First-principles data

Task: estimate the HSE06@PBE result for As2 Ge2 Te5 (space group No. 164) (pressure: 0.5 GPa) (remark: doubtful: the step to a band edge, which was taken from another method's bands, may not hold here).
Answer: computed Eg^dir 0.538 eV

Q: What does r2SCAN give for SrPbAsI (space group Pmm2) (at 1 GPa)?
A: The computed Eg^dir is 1.293 eV.

Q: What does PBE give for wurtzite GaN (space group P63mc)?
A: The computed Eg^dir is 1.731 eV.
As measured, it has a band gap of 3.4 eV (hexagonal).

Task: estimate the PBE result for O7 Sc1 Si2 Y1 (space group No. 5) (uniaxially strained by +1% along [100]).
Answer: computed Eg^dir 4.889 eV

Task: estimate the PBE result for As1 Ca4 K1 O3 (space group No. 187).
Answer: computed Eg^dir 1.600 eV

Task: estimate the HSE06@PBE result for a 2D sheet of Pt3 S1 Se4 Te1 (uniaxial ε = +0.8% along the shortest lattice translation).
Answer: computed Eg^dir 1.681 eV

Task: estimate the RPBE result for zinc-blende Si0.5Sn0.5.
Answer: computed Eg^dir 0.489 eV

Q: What does r2SCAN give for ordered CsSnCl1.5Br1.5 (space group No. 8) (in the unit cell of Cs2Ge2Cl3Br3)?
A: The computed Eg^dir is 0.181 eV.
Experimentally, unstrained CsSnCl1.5Br1.5 (alloy, Pm-3m) has a band gap of 2.26 eV (diffuse reflectance).